Simulation summary

Within DFT (PBEsol), 2H-silver gallate is found to have a density of 7.293 g/cm³, a mean distance to the nearest neighbour of 2.018 Å, a lattice constant a of 2.988 Å, a lattice constant c of 12.34 Å and a mean distance from the Ga site to its 6 nearest neighbours of 1.998 Å.

Within DFT (PBE), cubic perovskite caesium calcium fluoride (biaxial ε∥ = +2%, (001) plane) is found to have a density of 3.850 g/cm³, a mean distance to the nearest neighbour of 2.494 Å, a shortest distance from F to its first shell of neighbours of 2.269 Å, a longest distance from F to its first shell of neighbours of 2.338 Å and a strain normal to the (001) plane of -0.986 %.

cubic perovskite BaMoO3 (space group Pm-3m) was studied in DFT (PBEsol), where its density equals 7.174 g/cm³, its mean distance to the nearest neighbour equals 2.178 Å, its lattice constant a equals 4.023 Å and its mean distance from the Mo site to its 6 nearest neighbours equals 2.011 Å. Experimentally, it has a density of 7.079 g/cm³ (perovskite type, X-ray cell volume) and a = 4.041 Å (cubic perovskite, 300 K, powder XRD).

rock-salt barium monotelluride (space group Fm-3m, No. 225) was studied in DFT (PBEsol), where its density equals 5.199 g/cm³, its mean distance to the nearest neighbour equals 3.485 Å, its lattice constant a equals 6.969 Å and its mean distance from the Te site to its 6 nearest neighbours equals 3.485 Å. In experiments on it, the density is 5.13 g/cm³ (298 K) and a = 7 Å (cF8).

Within DFT (PBEsol), In2Sn (space group Fm-3m, No. 225) is found to have a density of 6.507 g/cm³, a mean distance to the nearest neighbour of 3.068 Å, a lattice constant a of 7.084 Å and a mean distance from the In site to its 4 nearest neighbours of 3.068 Å.

Within DFT (PBEsol), PdRh3 (space group Pm-3m, No. 221) is found to have a density of 12.53 g/cm³, a mean distance to the nearest neighbour of 2.689 Å, a lattice constant a of 3.803 Å and a mean distance from the Rh site to its 12 nearest neighbours of 2.689 Å.

CdAl2O4 (space group R3m) was studied in DFT (PBEsol), where its density equals 5.009 g/cm³, its mean distance to the nearest neighbour equals 1.908 Å, its lattice constant a equals 5.698 Å, its lattice constant c equals 16.30 Å and its mean distance from the Al site to its first shell of neighbours equals 1.902 Å.

MoPF (space group P-6m2, No. 187) was studied in rev-vdW-DF2, where its density equals 5.423 g/cm³, its mean distance to the nearest neighbour equals 2.382 Å, its lattice constant a equals 2.845 Å, its lattice constant c equals 12.75 Å and its mean distance from the Mo site to its first shell of neighbours equals 2.536 Å.

Within DFT (PBE), beta-MgPd3 (space group Pm-3m) is found to have a density of 9.138 g/cm³, a mean distance to the nearest neighbour of 2.805 Å, a lattice constant a of 3.967 Å and a mean distance from the Pd site to its 12 nearest neighbours of 2.805 Å.

BaBF4I (space group F-43m) was studied in DFT (PBE), where its density equals 4.193 g/cm³, its mean distance to the nearest neighbour equals 1.995 Å, its lattice constant a equals 8.223 Å and its mean distance from the Ba site to its 16 nearest neighbours equals 3.507 Å.

Within DFT (PBEsol), Hg2PF (space group R3m, No. 160) (pressurized to 4.5 GPa) is found to have a density of 10.58 g/cm³, a mean distance to the nearest neighbour of 2.472 Å, a shortest distance from P to its first shell of neighbours of 2.448 Å, a longest distance from P to its first shell of neighbours of 2.509 Å and a change in volume of -23.40 %.

hcp elemental iron was studied in DFT (PBEsol), where its density equals 9.468 g/cm³, its mean distance to the nearest neighbour equals 2.377 Å, its lattice constant a equals 2.427 Å, its lattice constant c equals 3.840 Å and its mean distance from the Fe site to its 12 nearest neighbours equals 2.402 Å. When Fe (Im-3m) is measured, the density is 7870 kg/m³, or 7.87 g/cm³ (at STP).

RuCoAl2 (space group Fm-3m) was studied in DFT (PBE), where its density equals 7.028 g/cm³, its mean distance to the nearest neighbour equals 2.542 Å, its lattice constant a equals 5.869 Å and its mean distance from the Ru site to its 8 nearest neighbours equals 2.542 Å.

MgZnIn4O8 (space group F-43m) (-2% biaxial strain in the (001) plane) was studied in DFT (PBE), where its density equals 6.178 g/cm³, its mean distance to the nearest neighbour equals 2.079 Å, its shortest distance from Mg to its first shell of neighbours equals 2.034 Å, its longest distance from Mg to its first shell of neighbours equals 2.034 Å and its strain normal to the (001) plane equals 2.137 %.

Within DFT (PBE), Ti2PtCu (space group P4/mmm, No. 123) is found to have a density of 9.625 g/cm³, a mean distance to the nearest neighbour of 2.700 Å, a lattice constant a of 3.212 Å, a lattice constant c of 5.924 Å and a mean distance from the Ti site to its 14 nearest neighbours of 2.891 Å.

Sn2GeSiSe8 (space group Pmmm, No. 47) was studied in DFT (r2SCAN), where its density equals 5.294 g/cm³, its mean distance to the nearest neighbour equals 2.569 Å, its lattice constant a equals 3.817 Å, its lattice constant b equals 8.919 Å, its lattice constant c equals 8.937 Å and its mean distance from the Se site to its first shell of neighbours equals 2.670 Å.